Simulation summary

Ti4RuFe3 (I4/mmm), I4/mmm order with 42% unlike pairs
functional: r2SCAN
volume: 13.2 Å³ per atom

SiO₂ (Ia-3d, No. 230), ε_biax = +1.5% in the (111) plane
functional: PBEsol
remark: without LO-TO splitting
highest zone-center phonon frequency: 1181 cm⁻¹
observed: unstrained SiO2 (rutile (stishovite), P42/mnm): highest zone-centre phonon 967 cm⁻¹ (Raman scattering)

WV2O6 (C2), no spin
functional: PBEsol
density of states within about 0.2 eV of the Fermi level: 0.700 states/eV per atom
energy relative to the ferromagnetic start: 64.41 meV per V atom

Ag2Rh5 (I4/mmm)
functional: r2SCAN+rVV10
volume: 14.5 Å³ per atom